Calculated properties

Mg2PbZn2Te5 in R3m was studied in r2SCAN0, where its theoretical direct band gap equals 2.782 eV. Within DD-r2SCANH, C6H6N2O5 in P21/c is found to have a theoretical direct band gap of 6.449 eV. C2N2S3 in Pnma (at 6 GPa) was studied in HSE12s, where its theoretical direct band gap equals 3.553 eV and its orientationally averaged effective hole mass (harmonic average) equals 1.669 mₑ. Experimentally, CaMoO4 (I41/a) has a band gap of 4.76 eV (single crystal, optical absorption edge). scheelite-type CaMoO4 was studied in LDA, where its theoretical direct band gap equals 3.447 eV. Measurements on Te0.4Se0.6 (alloy, P3121) find a band gap of 1.25 eV (film, transmittance and reflectance). Within HSE06+D3(BJ), Se3Te2 in Cc is found to have a theoretical direct band gap of 1.613 eV and an orientationally averaged effective hole mass (harmonic average) of 0.757 mₑ. Within LDA+SOC, BeBr2 in Ibam is found to have a theoretical direct band gap of 4.914 eV. C6H11NO5 in P1 was studied in HSE06+D3, where its theoretical direct band gap equals 6.726 eV. Ga6AlAs6Sb in R3m was studied in HSE06, where its theoretical direct band gap equals 0.518 eV. Within revTPSS, Au4CdHgBr8 in Amm2 (on the lattice of Ag4CdHgBr8) is found to have a theoretical direct band gap of 1.573 eV. Within HISS, urea phase IV (CH4N2O) (at p = 1 GPa) is found to have a theoretical direct band gap of 7.990 eV and an orientationally averaged effective hole mass (harmonic average) of 3.234 mₑ. Within HSE06, Ag2YGaGeO6 in C2 is found to have a theoretical direct band gap of 2.889 eV and an orientationally averaged effective hole mass (harmonic average) of 1.498 mₑ. ordered MgTiIrIn0.5Al0.5 in P-4m2 ((001) biaxial strain, ε∥ = +1%, ε⊥ = 0) was studied in WC, where its theoretical direct band gap equals 0.962 eV. Within TASK, ordered GeS0.4Se0.2Te0.4 in R-3m is found to have a theoretical direct band gap of 0.229 eV. Within evGW0@r2SCAN, SrGaSiH in P3m1 (-2.4% biaxial strain in the (10-10) plane) is found to have a theoretical direct band gap of 1.697 eV. SnPSe in Pnna ((001) in-plane biaxial strain of -2%) was studied in N12-SX, where its theoretical direct band gap equals 2.342 eV. Zn2HgN6F6 in C2/m was studied in HSE06, where its theoretical direct band gap equals 5.311 eV.